First-principles data

crystal, space group, case, expt., functional, remark, result
tantalum dinitride (TaN2), "C2/m, no. 12", -, -, r2SCAN meta-GGA, -, enthalpy of formation -1.05 eV per atom
FeIr2Zn, "Fm-3m, no. 225", -, -, r2SCAN meta-GGA, -, largest atom-resolved magnetic moment 3.37 Bohr magnetons; volume magnetization μ0M 0.92 T; magnitude of the spin polarisation P at the Fermi energy 51 %; energy gain of the FM state over the most stable alternative spin configuration 146 meV per magnetic atom
PBrO4, I-4, -, -, HSE06 hybrid DFT, -, calculated minimum direct energy gap 4.11 eV
Cl7TlYbZn, "P-1, no. 2", -, -, r2SCAN meta-GGA, the magnetic order is undecided, magnetic moment per atom 0.00 μB/atom
N6Ta3Ti, "C2/m, no. 12", -, -, r2SCAN meta-GGA, -, cell volume per atom 11.9 Å³ per atom
Nb2SiSn2Zr3, "Ima2, no. 46", -, -, the RPA on formation and cohesion (on r²SCAN's orbitals), -, RPA cohesive energy 5.97 eV per atom
Fe4HfTa, "F-43m, no. 216", -, -, r2SCAN meta-GGA, -, cell volume per atom 13.9 Å³ per atom
Fe5Pt12Sr2, "R-3m, no. 166", -, -, r2SCAN meta-GGA, -, cell volume per atom 16.8 Å³ per atom
OZr3, "R-3c, no. 167", -, -, r2SCAN meta-GGA, -, enthalpy of formation -1.52 eV per atom
Li22Mg5Mn4N18, "P1, no. 1", -, -, r²SCANh, the magnetic order is undecided, largest atom-resolved magnetic moment 1.61 Bohr magnetons; volume magnetization μ0M 0.14 T; energy gain of the FM state over the most stable alternative spin configuration 2 meV per magnetic atom
BaZnAs2O5, P-1, -, -, r2SCAN meta-GGA, -, enthalpy of formation -1.86 eV per atom
CoO6PSb, "P1, no. 1", -, -, r²SCAN+U+rVV10, -, cell volume per atom 11.3 Å³ per atom
BeB2C2, Pnnm, -, -, r2SCAN meta-GGA, -, bulk elastic modulus 279 GPa
Co3N5W, "P3m1, no. 156", -, -, r2SCAN meta-GGA, the magnetic order is undecided, magnetic moment per atom 0.31 μB/atom
CNiSr, "Cmce, no. 64", -, -, r2SCAN meta-GGA, the magnetic order is undecided, largest atom-resolved magnetic moment 0.11 Bohr magnetons; volume magnetization μ0M 0.00 T; magnitude of the spin polarisation P at the Fermi energy 0.00 %; energy gain of the FM state over the most stable alternative spin configuration 0.0 meV per magnetic atom
FMg2N, "P-3m1, no. 164", -, FMg2N (I41/amd): volume 11.00 Å³/atom (diffraction), r2SCAN meta-GGA, -, cell volume per atom 12.0 Å³ per atom
Ac2O5Si, "P21/c, no. 14", -, -, r2SCAN meta-GGA, -, cell volume per atom 16.0 Å³ per atom
BMo3, "P-4m2, no. 115", -, -, r2SCAN meta-GGA, -, magnetic moment per atom 0.00 μB/atom
HfWRu, P21/m, -, -, r2SCAN meta-GGA, -, magnetic moment per atom 0.00 μB/atom
Ag2SnTe3, "P-3m1, no. 164", -, -, r²SCAN+rVV10, -, enthalpy of formation -0.05 eV per atom
La3RhSe2, "P-3m1, no. 164", -, -, r2SCAN meta-GGA, -, enthalpy of formation -1.74 eV per atom
AgCsI2 (111), "C2/c, no. 15", -, -, r2SCAN meta-GGA, perhaps lowered by a distortion, specific surface energy 0.12 J/m²
cubic yttrium sesquioxide, -, -, band gap 5.6 eV (cubic), HSE06 hybrid DFT, -, calculated Eg 5.65 eV
AsBa2 (103), "I4/mmm, no. 139", -, -, r²SCAN+rVV10, -, work function Φ 2.16 eV
InN5Zr3, "Pbam, no. 55", -, -, r2SCAN meta-GGA, -, enthalpy of formation -1.31 eV per atom
Sr3YRuO6, R-3c, "double counting: following, bands: pbesol, kelvin: 600", -, PBEsol+DMFT at 600 K, -, "magnetic-ion character at the poorer band edge in DMFT, set to 0 if gapless or if a wide band determines the gap 74 %"
CrKTe2, "R-3m, no. 166", -, -, r²SCAN+rVV10, -, enthalpy of formation -0.81 eV per atom
Co2PtCu2, P4/mmm, -, -, r2SCAN meta-GGA, -, bulk elastic modulus 199 GPa
FeGeS2, "Pbcm, no. 57", -, -, r²SCAN+rVV10, -, enthalpy of formation -0.13 eV per atom
LuMn4C4, I4/m, (110) surface, -, r2SCAN meta-GGA, -, work function Φ 3.58 eV
AgC12La20Mn8Sb7, "Fm-3m, no. 225", -, -, r2SCAN meta-GGA, -, bulk elastic modulus 66 GPa
TiCu3P2, R-3m, -, -, r²SCAN+rVV10, -, magnetic moment per atom 0.00 μB/atom